Simulation summary

We ran DFT-PBEsol on 3C-GeC (+2% (001) biaxial strain, out-of-plane dimension fixed) and found that its calculated bandgap is 1.33 eV.

When SnSi3O8 in Cmmm, orthorhombic (+2.4% [100] uniaxial strain) is calculated with SCAN, the calculated bandgap is 4.16 eV.

When MoW2O9 in Cmmm, orthorhombic (ε_biax = +0.75% in the (001) plane) is calculated with HSE06@PBE, the calculated bandgap is 1.82 eV.

When WSSe in R3m, rhombohedral is calculated with GW (G₀W₀@PBEsol), the calculated bandgap is 1.14 eV. As measured, WSSe (R3m) has an optical gap of 1.84 eV (film, 1 layer, photoluminescence band centre).

When cubic ZrBaO3 in Pm-3m, cubic is calculated with HSE06@PBE, the calculated bandgap is 5.02 eV. In the lab, it shows a band gap of 4.97 eV (powder, 295 K, diffuse reflectance).

We ran DFT-PBE on W2B in Pbcn, orthorhombic (in the unit cell of W2C) and found that its calculated bandgap is 0.00 eV. Experiment gives unstrained W2B (I4/mcm) a band gap of 0 eV (a metal, no gap).

We ran DFT-PBEsol on Ta3Ti3C4N2 in P4mm, tetragonal (+2.4% shear deformation between [110] and [001]) and found that its calculated bandgap is 0.00 eV.

When Ge2SSe3 in P3m1, trigonal is calculated with optB88-vdW, the calculated bandgap is 0.00 eV.